DFT results

ZnBe2Te3 (Cc, monoclinic), Cu_Be center by r2SCAN, against HSE06's band edges -> trap depth of the deepest defect level, relative to the nearest band edge 0.32 eV, copper acceptor ionization energy 0.32 eV
AlV2O4 (Pmma, orthorhombic) by r2SCAN+U -> cell volume per atom 10.4 Å³ per atom [expt.: AlV2O4 (Fd-3m): volume 9.82 Å³/atom (diffraction)]
NbPtAl (Cmcm, orthorhombic) by r²SCAN -> formation energy ΔE_cp relative to the most competing phases 3 meV per atom, energy of cohesion 6.05 eV per atom, total density of states (TDOS) at E_F 0.34 per eV per atom
Hg3CdIn2O4(BO3)2(201) surface (Pbam, orthorhombic) by r²SCAN -> E_surf 0.66 J m-2
magnesium tantalate (C2/m, monoclinic) by HSE -> formation energy per atom -2.89 eV per atom
MgZn2Be2Te5 (I-4m2, tetragonal) by r²SCAN -> G 26 GPa, Young's modulus 66 GPa
Rb2SrSb4O12 (R-3, rhombohedral) by HSE -> calculated smallest direct gap 4.87 eV
Ba2AlPaO6 (Fm-3m, cubic) by r²SCAN -> ρ_calc 7.37 g/cm^3, formation energy ΔE_cp relative to the most competing phases 12 meV per atom, energy of cohesion 6.59 eV per atom
Ca4ZnSi3 (Imm2) by r²SCAN -> total magnetic moment per atom 0.00 μ_B/atom
Li4Zr9N12 (C2/m, monoclinic) by r²SCAN -> bulk modulus K 179 GPa
RbAt (Pm-3m) by G₀W₀@r2SCAN -> one-shot GW band gap 4.73 eV
In2Ga4Al2SbAs7 (Pm, monoclinic) by G₀W₀@r2SCAN (with r2SCAN's spin-orbit coupling added) -> calculated min. direct gap (G0W0, incl. SOC) 1.21 eV, calculated offset of the smallest direct gap above the band gap in G0W0 with SOC 0.00 eV
CuNbF8 (C2/m, monoclinic) by r2SCAN+rVV10 -> largest site-resolved magnetic moment 1.17 μB, saturation magnetization 0.00 T, energetic preference for ferromagnetism over the lowest-lying alternative ordering -143 meV per magnetic atom
Ca3GeTe4 (R3m, rhombohedral) by HSE -> calculated smallest direct gap 1.49 eV, calculated band gap with SOC 1.46 eV
NiTiF8 (Pnma, orthorhombic) by r2SCAN+rVV10 -> formation energy per atom -2.63 eV per atom
tin(IV) selenite (Pa-3, cubic) by r2SCAN+rVV10 -> formation energy per atom -1.19 eV per atom